DFT results

Crystal; Symmetry; Case; Method; Remark; Result; experiment
TaTi2N3; No. 38; -; r2SCAN meta-GGA; -; formation energy per atom -1.47 eV atom⁻¹; -
MgCdIn; No. 216; -; r2SCAN+D4; -; density of states N(E) averaged over approximately EF ± 0.4 eV 0.356 states/eV per atom; -
CoNiB2; Amm2; -; revTPSS; -; "density of states N(E) averaged over approximately EF ± 0.2 eV 0.506 states/eV per atom; ⟨vF⟩ 3.344 10⁵ m/s"; -
CsLiZnS2; No. 15; -; mBEEF; -; volume 23.7 Å3/atom; -
In2Ga2S3Se; Cm; -; r2SCAN+rVV10; without LO-TO splitting; ω_max(Γ) 338 1/cm; -
Ba2Y2AgAuSe2Te4; No. 38; -; HSE06 hybrid DFT; -; theoretical E_gap 1.49 eV; -
ordered PbSe0.8Te0.2; No. 166; (0001) plane strained biaxially by -1%; r2SCAN meta-GGA; -; "strain energy per atom 1.390 meV/atom; mean biaxial stress (tension positive) -0.737 GPa"; -
MgYCuZn; No. 216; fixed MgScCuZn cell; DFT-LDA; -; "density of states N(E) averaged over approximately EF ± 0.2 eV 0.445 states/eV per atom; ⟨vF⟩ 5.235 10⁵ m/s"; -
Na3LuI6; No. 146; -; r2SCAN meta-GGA; -; lowest Γ-point phonon frequency excluding acoustic modes (imaginary reported as negative) 37.21 1/cm; -
Ba2FeAg; No. 160; -; DFT (PBEsol); -; magnetization M 0.00 μB per atom; -
chalcopyrite silver gallium selenide; No. 122; 3 GPa; MACE-MPA-0 (machine-learned potential); -; volume 24.4 Å3/atom; AgGaSe2 (I-42d) at ambient pressure: volume 24.26 Å³/atom (diffraction)
Ta2VMo2; No. 166; -; SCAN+rVV10; -; volume 15.8 Å3/atom; -
Hf3STe5; P3m1; -; rVV10; -; compression modulus 30 GPa; -
Hf2NbRh6Zn3; No. 71; -2.25% [010] uniaxial strain, lateral dimensions fixed; PBEsol+DMFT; -; "largest long-lived d-shell local moment in the paramagnetic state 0.070 μ_B; largest instantaneous d-electron local moment 1.677 μ_B; quasiparticle mass enhancement 1.085"; -
ScYO3; No. 11; -; r2SCAN meta-GGA; -; formation energy per atom -3.63 eV atom⁻¹; -
magnesium tin nitride; No. 8; -; DFT (PBEsol); -; formation energy per atom -0.38 eV atom⁻¹; -
copper(I) nitrate; No. 167; -; AM05; -; electron effective mass 2.28 mₑ; -
ordered Ga0.5Al0.5P; No. 156; under +1.2% shear between [1-100] and [0001]; r2SCAN meta-GGA; -; "lowest Γ-point phonon frequency excluding acoustic modes (imaginary reported as negative) 98.72 1/cm; Tr(κL)/3 at 300 K 56.55 W/(m·K); phonon thermal conductivity κph in the plane normal to c at 300 K 61.42 W/(m·K); lattice contribution to the c-axis thermal conductivity at 300 K 46.83 W/(m·K); average lattice thermal conductivity of the isotopically pure crystal at 300 K 57.90 W/(m·K)"; -
K2CuIrH6; No. 164; -; DFT (PBEsol); -; compression modulus 27 GPa; -
BaZn3Ga; I4mm; -; DFT (PBEsol); -; "density of states N(E) averaged over approximately EF ± 0.2 eV 0.599 states/eV per atom; GH 22.60 GPa; E_VRH 59.33 GPa; single-crystal elastic constant C11 102.5 GPa; single-crystal elastic constant C12 12.35 GPa; single-crystal elastic constant C13 44.21 GPa"; -
Bi3AsS3Te3; No. 6; -; MS-B86bl; -; theoretical E_gap 0.41 eV; -
1T-TiSe2; P-3m1; +1.2% uniaxial strain along [1-100]; HSE06+D3(BJ); -; density of states N(E) averaged over approximately EF ± 0.2 eV 0.093 states/eV per atom; -
CdPb3S3Se; R3m; on the lattice of CdHg3S3Se; DFT (PBEsol); "doubtful: a control may not isolate what it is meant to, or may not be quite as described; without LO-TO splitting"; ω_max(Γ) 292 1/cm; -
ZrRuFeSn; No. 216; under uniaxial strain of +1.6% in the [110] direction; r2SCAN meta-GGA; without LO-TO splitting; ω_max(Γ) 230 1/cm; -